Calculated properties

Q: What does r2SCAN give for tetragonal Ge2 Sr1 Ti2 [#139]?
A: The crystal density is 4.97 g/cm3, the energy above the convex hull of competing phases is 137 meV per atom, the crystal binding energy relative to isolated atoms is 4.38 eV/atom and the DOS at the Fermi level is 0.43 per eV per atom.

Task: estimate the r2SCAN result for orthorhombic Ga1 K2 Na1 P2 [#72].
Answer: high-frequency dielectric constant ε_∞ (r2SCAN) 5.80

Q: What does r2SCAN+U give for monoclinic Dy2 O5 V1 [#14]?
A: The crystal density is 7.05 g/cm3 and the energy above the convex hull of competing phases is 40 meV per atom.

Q: What does r2SCAN give for rhombohedral As1 Cs1 S2 [#160]?
A: The magnetization M is 0.00 Bohr magnetons per atom.

As measured, ReO2 (orthorhombic, Pbcn) has a density of 11.4 g/cm³ (high-temperature form).
Q: What does r2SCAN give for monoclinic rhenium(IV) oxide (ReO2) [#14]?
A: The crystal density is 11.53 g/cm3, the crystal binding energy relative to isolated atoms is 5.96 eV/atom and the DOS at the Fermi level is 0.397 per eV per atom.

Q: What does r2SCAN give for tetragonal Co2 Na5 S5 [#107]?
A: The maximum local moment m_max is 2.19 μB, the saturation magnetic polarisation J_s is 0.00 T, the abs(P(E_F)) is 0.0 % and the energy of the lowest non-ferromagnetic order relative to the ferromagnetic state is -133 meV per magnetic atom.

Q: What does r2SCAN+U give for trigonal Co2 O6 Te1 [#162]?
A: The theoretical bandgap energy is 2.79 eV.

Q: What does PBE give for SrHgGe [P63mc]?
A: The cell volume per atom is 27.6 A^3/atom.

Experiment gives Ge2 Mn2 Nd1 (I4/mmm) an ordered moment of 2.7 μB (for Mn, 2 K, neutron diffraction) and a saturation moment per atom of 1.2 μB (ThCr2Si2 type, powder, 4.2 K, at 20 kOe, Faraday method).
Q: What does r2SCAN give for tetragonal Ge2 Mn2 Nd1 [#139] (remark: 4f moments left out)?
A: The maximum local moment m_max is 3.64 μB, the saturation magnetic polarisation J_s is 0.00 T, the abs(P(E_F)) is 0.0 % and the energy of the lowest non-ferromagnetic order relative to the ferromagnetic state is -76 meV per magnetic atom.

Q: What does r2SCAN+D4 give for P2S18 [C2]?
A: The crystal lattice energy is 155.4 kJ/mol.

Task: estimate the r2SCAN+rVV10 result for Li5CuAs2 [P-6m2].
Answer: theoretical bandgap energy 0.00 eV

Task: estimate the r2SCAN result for orthorhombic Ce1 Mg2 Ni1 [#63].
Answer: crystal density 4.77 g/cm3, energy above the convex hull of competing phases 34 meV per atom, crystal binding energy relative to isolated atoms 3.18 eV/atom and DOS at the Fermi level 0.81 per eV per atom